{"formula": "AlGaTeO6", "sg": "P-421m", "xc": "r2SCAN", "formation energy per atom [eV atom⁻¹]": -2.02}
{"formula": "silicon dioxide", "sg": "Pna21", "case": "(010) surface, 10.6 Å thick film", "experiment": "bulk SiO2 (P42/mnm): optical gap 8.75 eV (single crystal, 290 K, optical absorption threshold)", "xc": "PBE", "theoretical direct band gap [eV]": 4.491}
{"formula": "Sn2ZrPb3O9", "sg": "Cm", "xc": "PBEsol", "lattice constant a [angstrom]": 10.18, "b [angstrom]": 5.806, "c-axis lattice parameter [angstrom]": 7.122, "density ρ [g/cm^3]": 8.635, "average nearest-neighbor distance [angstrom]": 2.109, "β (conventional cell) [deg]": 90.49}
{"formula": "dhcp cobalt metal", "case": "substitutional iron (site 2 of 2), 25% Fe substitution", "xc": "LDA", "density of states within about 0.4 eV of the Fermi energy [states/eV per atom]": 1.334, "near-EF spin polarization [%]": -6.66, "net spin magnetic moment per cell [Bohr magnetons]": 6.11, "maximum spin magnetic moment on a single atom [Bohr magnetons]": 1.632}
{"formula": "Ga2In2S2TeSe", "sg": "P31m", "case": "neutral tellurium-on-indium antisite (next to 1 In, 2 Se and 1 Te), 24-site supercell, all Δμ = 0 relative to the elemental phases", "xc": "PBEsol+D3", "remark": "doubtful: it includes the strain energy of another functional's geometry", "ΔEf [eV]": 2.02}
{"formula": "Pb4SSe2Te", "sg": "C2/m", "case": "(100) surface, 14.2 Å thick film", "xc": "PBEsol", "average nearest-neighbor distance [angstrom]": 2.846, "extent of the slab's atomic coordinates along the surface normal [angstrom]": 13.95, "min. internuclear distance [angstrom]": 2.736}
{"formula": "CdI2-type hafnium(IV) selenide", "case": "sheet, 4-layer slab", "xc": "PBE+D3(BJ)", "E_vac − E_CBM [eV]": 5.08}
{"formula": "ZrHf3O8", "sg": "Cmmm", "xc": "r2SCAN", "theoretical electronic band gap [eV]": 4.34}
{"formula": "Cd5S3Se2", "sg": "R-3m", "xc": "PBE", "lattice constant a [angstrom]": 3.957, "c-axis lattice parameter [angstrom]": 48.59, "density ρ [g/cm^3]": 6.170, "average nearest-neighbor distance [angstrom]": 2.786, "min. internuclear distance [angstrom]": 2.770}
{"formula": "RbCsO2", "sg": "Imm2", "case": "(100) surface, 4.2 Å thick film", "xc": "r2SCAN", "E_vac − E_CBM [eV]": 0.54}
{"formula": "HAlO2", "sg": "Pmn21", "case": "neutral H vacancy, 32-atom cell", "xc": "PBEsol", "net spin magnetic moment per cell [Bohr magnetons]": 1, "maximum spin magnetic moment on a single atom [Bohr magnetons]": 0.395}
{"formula": "beta-trisilicon tetranitride", "sg": "P63/m", "case": "(0001) surface, 7.3 Å thick film", "experiment": "Si3N4 (phase not stated): mean surface energy 1.8 J/m² (powder, clean, not oxidised)", "xc": "SCAN", "remark": "doubtful: it includes the strain energy of another functional's geometry", "specific surface energy [J m-2]": 3.06}
{"formula": "AlScY2O6", "sg": "R-3", "case": "(11-20) surface, 10.9 Å thick film", "xc": "LDA", "theoretical electronic band gap [eV]": 3.65}
{"formula": "VZr2N3", "sg": "P-3m1", "xc": "LDA", "remark": "doubtful", "density of states within about 0.4 eV of the Fermi energy [states/eV per atom]": 0.532}
{"formula": "MgCaSiCO6", "sg": "R3", "xc": "MACE-MPA-0 (machine-learned potential)", "volume per atom [A^3/atom]": 12.0}
{"formula": "AlGaO3", "sg": "Cm", "case": "chlorine replacing oxygen (next to 1 Al and 2 Ga), on 1 of 18 sublattice sites", "experiment": "AlGaO3 (alloy, R-3c): band gap 6.45 eV (film, XPS energy-loss onset)", "xc": "PBE", "theoretical largest gap near EF [eV]": 2.398, "theoretical E_LUMO − E_HOMO [eV]": 0.000}
{"formula": "Ba2H6CoO6", "sg": "P21/c", "case": "neutral H vacancy (site 1 of 3), 30-atom cell, from the pure elements", "xc": "r2SCAN", "remark": "doubtful: it includes the strain energy of another functional's geometry", "ΔEf [eV]": 1.40}
{"formula": "Cd3Au", "sg": "Pm-3m", "xc": "revPBE", "density of states within about 0.2 eV of the Fermi energy [states/eV per atom]": 0.285}
{"formula": "GaIn4Sb2P3", "sg": "Cm", "xc": "PET-OMAD-S (machine-learned potential)", "bulk elastic modulus [GPa]": 54}
{"formula": "LiSbTiSnO6", "sg": "R3", "xc": "LDA+U", "volume per atom [A^3/atom]": 11.5}
{"formula": "Ga3Zr", "sg": "I4/mmm", "case": "(100) surface, 7.7 Å thick film", "xc": "PBEsol", "specific surface energy [J m-2]": 1.72}
{"formula": "Ru2PtNi2Al5", "sg": "P4/mmm", "xc": "PBEsol", "formation energy per atom [eV atom⁻¹]": -0.72}
{"formula": "zirconium mononitride", "sg": "P63/mmc", "case": "(10-10) surface, 10.9 Å thick film", "xc": "optB86b-vdW", "density of states within about 0.2 eV of the Fermi energy [states/eV per atom]": 0.392}
{"formula": "Zn3MgTe4", "sg": "I-42m", "xc": "PBE", "remark": "doubtful: it includes the strain energy of another functional's geometry", "formation energy per atom [eV atom⁻¹]": -0.54}